First-principles data

BLYP+D3(BJ) gives mercury(II) oxide (HgO) (P3<sub>2</sub>21) (biaxially strained by +4.5% in the (11-20) plane, cell otherwise fixed) a softest optical mode frequency at q = 0 (negative if unstable) of 29.45 cm⁻¹.
DFT-PBEsol predicts that Al<sub>2</sub>NiPtTi<sub>2</sub> (P-6m2) has an electronic DOS in a window of about ±0.2 eV centered on the Fermi energy of 0.760 states/eV per atom, an intraband plasma frequency ω<sub>p</sub> (isotropic average) of 4.577 eV, an intraband plasma energy for polarisation parallel to the basal plane of 2.929 eV, an unscreened plasma frequency along c of 6.760 eV, a (ρλ)_avg over directions of 9.702 10⁻¹⁶ Ω m² and a product of resistivity and electron mean free path in the ab plane of 20.88 10⁻¹⁶ Ω m².
DFT-r2SCAN gives Ga<sub>3</sub>In<sub>2</sub>As<sub>2</sub>Sb<sub>3</sub> (R3m) ((10-10) biaxial strain, ε = +0.5%) a volume per atom of 29.0 Å³ per atom.
DFT-PBEsol predicts that Ta<sub>4</sub>CSb<sub>2</sub>P (P-3m1) has a formation enthalpy of -0.32 eV per atom.
HSE12s+SOC predicts that molybdite (molybdenum(VI) oxide) has a calculated min. direct gap of 1.088 eV. In the lab, MoO3 (orthorhombic alpha-MoO3, Pnma) shows a smallest direct gap of 3.2 eV (nanostructure, diffuse reflectance spectroscopy).
BLYP gives Zr<sub>3</sub>BC<sub>3</sub> (P4/mmm) a volume per atom of 12.9 Å³ per atom.
PET-MAD-S 1.6+D3(BJ) (machine-learned potential) predicts that TiCsFrCl<sub>6</sub> (F-43m) has a volume per atom of 29.3 Å³ per atom.
SOGGA predicts that stannite-type copper cadmium tin selenide ((100) biaxial strain, ε = -3.6%) has a volume per atom of 23.2 Å³ per atom. Experimentally, unstrained Cu2CdSnSe4 (I-42m) has a volume of 24.26 Å³/atom (diffraction).
PET-OMAD-S (machine-learned potential) predicts that Ba5Te3SSe (Cm) (+3.6% shear strain between [001] and [010]) (remark: without LO-TO splitting) has an ω<sub>max</sub>(Γ) of 174 cm⁻¹.
DFT-r2SCAN gives Mg<sub>6</sub>SSe<sub>2</sub>Te<sub>3</sub> (Pm) ((100) biaxial strain, ε = -1.2%) a volume per atom of 28.7 Å³ per atom.
DFT (LDA) gives RhYGe<sub>3</sub> (I4mm) an electronic DOS in a window of about ±0.2 eV centered on the Fermi energy of 0.289 states/eV per atom.
DFT (LDA) predicts that ordered CsCl<sub>0.5</sub>Br<sub>0.5</sub> (P4/mmm) has a volume per atom of 40.9 Å³ per atom.
MACE-MPA-0 (machine-learned potential) gives CaCu4Zn2 (I4/mmm) a formation enthalpy of -0.14 eV per atom.
evGW@r2SCAN predicts that Al<sub>2</sub>GaAs<sub>2</sub>Sb (I-4m2) (+2.25% axial strain in the [100] direction) has a calculated band gap E<sub>g</sub> of 1.73 eV.
rMGGAC predicts that WY<sub>6</sub>O<sub>12</sub> (R-3) ([0001] axis strained by +2.4%, remaining dimensions unchanged) has a calculated min. direct gap of 3.908 eV.
DFT-PBEsol predicts that SrCs<sub>2</sub>F<sub>4</sub> (I4/mmm) has a calculated min. direct gap of 5.775 eV.
r2SCAN+D3(BJ) predicts that NbTiSe<sub>4</sub> (P2/m) ((001) biaxial strain, ε = -2%) (remark: without LO-TO splitting) has an ω<sub>max</sub>(Γ) of 325 cm⁻¹.
DFT-PBEsol gives AlGa<sub>2</sub>As<sub>3</sub> (Cmc2<sub>1</sub>) (remark: doubtful) an orientationally averaged electronic relative permittivity ε<sub>r</sub>,∞ of 11.75 and a mean long-wavelength refractive index of 3.428.
DFT-PBEsol predicts that MgAl2Te4 (I-4) has a mean long-wavelength refractive index of 2.725 and a Δn (n<sub>e</sub> − n<sub>o</sub>) of 0.043.
DFT-r2SCAN predicts that Zn<sub>4</sub>ScY (C2/m) has a bulk elastic modulus of 75 GPa.
SOGGA gives BiHgCsBr<sub>3</sub>Cl<sub>3</sub> (P1) (in the RbHgBiBr<sub>3</sub>Cl<sub>3</sub> lattice) an orientationally averaged electronic relative permittivity ε<sub>r</sub>,∞ of 3.534 and a mean long-wavelength refractive index of 1.880.
DFT-PBEsol gives In<sub>5</sub>CuCa (P4/mmm) an elastic stiffness constant C<sub>33</sub> of 73.17 GPa, an elastic stiffness constant C<sub>44</sub> of 9.60 GPa, a ν<sub>VRH</sub> of 0.359, a longitudinal sound speed in the polycrystalline material of 3.271 km/s, a v<sub>t</sub> (polycrystal) of 1.533 km/s and an elastic Debye temperature θ<sub>D</sub> of 180.7 K.
r2SCAN+D4 gives N<sub>2</sub>H<sub>8</sub>AtCl (F-43m) a CBM effective mass of 0.30 m0.
r2SCAN+rVV10 predicts that hexagonal palladium silicide has an electronic DOS in a window of about ±0.2 eV centered on the Fermi energy of 0.190 states/eV per atom.
DD-r2SCANH predicts that NaLaO<sub>2</sub> (R-3m) has a calculated band gap E<sub>g</sub> of 4.33 eV.
DFT-PBEsol gives antimony(V) selenide (Sb<sub>2</sub>Se<sub>5</sub>) (Fdd2) a softest optical mode frequency at q = 0 (negative if unstable) of 10.34 cm⁻¹, an orientationally averaged electronic relative permittivity ε<sub>r</sub>,∞ of 7.184 and a mean long-wavelength refractive index of 2.680.
DFT-r2SCAN predicts that TaNO (I4<sub>1</sub>md) (remark: doubtful: two programs disagree under PBEsol) has a κ<sub>L</sub>,c(300 K) of 6.919 W/m·K.
DFT-r2SCAN gives ordered HgS<sub>0.5</sub>Te<sub>0.5</sub> (R3m) (remark: without LO-TO splitting) an ω<sub>max</sub>(Γ) of 262 cm⁻¹.
DFT-PBEsol gives Sc2S2Te (Immm) (+3% biaxial strain in the (100) plane) (remark: without LO-TO splitting) an ω<sub>max</sub>(Γ) of 291 cm⁻¹.
PET-OMAD-S (machine-learned potential) predicts that sinoite (disilicon dinitride oxide) has a volume per atom of 12.0 Å³ per atom. In experiments on it, the volume is 11.70 Å³/atom (diffraction).
DFT-HSE06 predicts that Ag8SF6 (R-3) has a calculated min. direct gap of 1.393 eV and a reciprocal of the direction-averaged inverse hole effective mass of 1.373 m0.
vdW-DF3-opt1 predicts that Ga<sub>3</sub>Cu<sub>2</sub>Sr (P6/mmm) (in the SrPd<sub>2</sub>Ga<sub>3</sub> lattice) has an electronic DOS in a window of about ±0.2 eV centered on the Fermi energy of 0.312 states/eV per atom.